Measurements on VScO4 (I41/amd) at ambient pressure find a volume of 11.79 Å³/atom (296 K, diffraction).
Task: estimate the DFT-PBEsol result for zircon-type VScO<sub>4</sub> (I4<sub>1</sub>/amd) (external pressure of 8 GPa).
Answer: cell volume per atom 11.1 Å^3/atom

In experiments on ZnS (6H, P63mc) at ambient pressure, the band gap is 3.84 eV.
Q: What does DFT-HSE06 give for 6H-ZnS (P6<sub>3</sub>mc) (external pressure of 1.5 GPa)?
A: The calculated direct band gap is 3.407 eV.

Q: What does DFT-HSE06 give for CoPtBr6 (R-3) (remark: doubtful)?
A: The harmonic mean of the directional hole effective masses is 0.871 m₀.

Task: estimate the DFT-PBEsol result for Ca<sub>4</sub>MgO<sub>5</sub> (I4/m).
Answer: calculated direct band gap 4.228 eV

Task: estimate the DFT-HSE06 result for CaAs<sub>2</sub>O<sub>6</sub> (P-31m).
Answer: calculated direct band gap 5.960 eV

Task: estimate the optB86b-vdW result for HgNiYSi<sub>2</sub> (I-4m2).
Answer: cell volume per atom 17.3 Å^3/atom

Task: estimate the DFT-HSE06 result for PTeSe (C2/m) (remark: doubtful: it includes the strain energy of another functional's geometry).
Answer: ΔH<sub>f</sub> 0.14 eV atom⁻¹

Q: What does PET-OMAD-S+D3(BJ) (machine-learned potential) give for KNaZn2P2 (P-3m1)?
A: The shear modulus (VRH average) is 30.22 GPa, the Hill-averaged Young's modulus is 73.05 GPa, the C<sub>11</sub> is 140.4 GPa, the C<sub>12</sub> is 38.77 GPa, the C<sub>13</sub> is 20.94 GPa and the C<sub>33</sub> is 32.47 GPa.

Q: What does DFT-r2SCAN give for Al<sub>2</sub>Ag<sub>2</sub>La (I4/mmm) (remark: without LO-TO splitting)?
A: The highest phonon wavenumber at q = 0 (without LO–TO splitting) is 336 1/cm.

Q: What does WC give for NiAgP (P-6m2)?
A: The average DOS within approximately ±0.2 eV of the Fermi level is 0.653 states/eV per atom and the average v<sub>F</sub> is 4.116 10⁵ m/s.

Q: What does DFT-PBEsol give for Cd<sub>2</sub>PbSnSeTe<sub>3</sub> (Pm)?
A: The harmonic mean of the directional hole effective masses is 0.661 m₀, the shear modulus (VRH average) is 12.22 GPa, the Hill-averaged Young's modulus is 32.88 GPa, the max. Γ phonon freq. (computed cell) is 165.8 1/cm, the mixing energy relative to Pb<sub>2</sub>Cd<sub>2</sub>SeTe<sub>3</sub> and Sn<sub>2</sub>Cd<sub>2</sub>SeTe<sub>3</sub> in the Pm structure is -1.938 meV per atom and the ν<sub>H</sub> is 0.346.

Q: What does DFT-HSE06 give for RbCs<sub>3</sub>S<sub>2</sub> (P-4m2) (external pressure of 0.5 GPa)?
A: The calculated bandgap is 2.81 eV.

Q: What does DFT-PBEsol give for Ag5Pb (R32)?
A: The average DOS within approximately ±0.2 eV of the Fermi level is 0.270 states/eV per atom.

Task: estimate the SCAN+rVV10 result for VTa<sub>2</sub>C (P6<sub>3</sub>/mmc) (remark: doubtful: it includes the strain energy of another functional's geometry).
Answer: ΔH<sub>f</sub> -0.20 eV atom⁻¹

Task: estimate the DFT-PBEsol result for CuZr3N4 (I4/mmm).
Answer: average DOS within approximately ±0.2 eV of the Fermi level 0.281 states/eV per atom, shear modulus (VRH average) 122.5 GPa, Hill-averaged Young's modulus 314.4 GPa, C<sub>11</sub> 443.7 GPa, C<sub>12</sub> 199.6 GPa and C<sub>13</sub> 135.4 GPa

Q: What does HISS give for Pb<sub>3</sub>Zn<sub>2</sub>S<sub>3</sub>Se<sub>2</sub> (R-3m)?
A: The calculated direct band gap is 1.236 eV and the harmonic mean of the directional hole effective masses is 0.244 m₀.

Task: estimate the DFT-PBEsol result for Ag<sub>2</sub>Sr<sub>2</sub>S<sub>2</sub>Se (C2/m).
Answer: shear modulus (VRH average) 24.03 GPa, Hill-averaged Young's modulus 62.51 GPa, max. Γ phonon freq. (computed cell) 264.0 1/cm, ν<sub>H</sub> 0.301, longitudinal sound velocity v<sub>l</sub> (polycrystalline) 4.026 km/s and aggregate shear-wave velocity V<sub>S</sub> 2.149 km/s

Task: estimate the DFT-PBEsol result for InNiF6 (R-3) (+3% uniaxial strain along [0001], other dimensions held) (remark: doubtful).
Answer: lowest optical phonon frequency at Γ (imaginary shown as negative) -73.33 1/cm

Q: What does SevenNet-0 (machine-learned potential) give for Bi<sub>2</sub>GaAu<sub>3</sub> (I4/mmm) (using the Au<sub>3</sub>SnBi<sub>2</sub> cell parameters)?
A: The lowest optical phonon frequency at Γ (imaginary shown as negative) is -30.91 1/cm.

Q: What does DFT-r2SCAN give for Cu<sub>3</sub>SrO<sub>4</sub> (Cmmm) (uniaxially strained by -1.5% along [010], zero transverse strain)?
A: The maximum local spin moment is 0.571 Bohr magnetons, the E<sub>strain</sub> is 3.259 meV per atom and the uniaxial normal stress (compression negative) is -5.294 GPa.

Q: What does r²SCAN+D3(BJ) give for AuNO2F6 (P2/m) (at 1.5 GPa)?
A: The lowest optical phonon frequency at Γ (imaginary shown as negative) is 55.06 1/cm.

Task: estimate the optB86b-vdW result for Mo<sub>3</sub>S<sub>5</sub>Te (Cm) (remark: doubtful: it includes the strain energy of another functional's geometry).
Answer: ΔH<sub>f</sub> -0.91 eV atom⁻¹

Task: estimate the optB88-vdW result for OsLaSi<sub>3</sub> (I4mm).
Answer: lowest optical phonon frequency at Γ (imaginary shown as negative) 113.8 1/cm

Q: What does AK13 give for AlGaAsSb (Pmm2)?
A: The calculated direct band gap is 1.249 eV.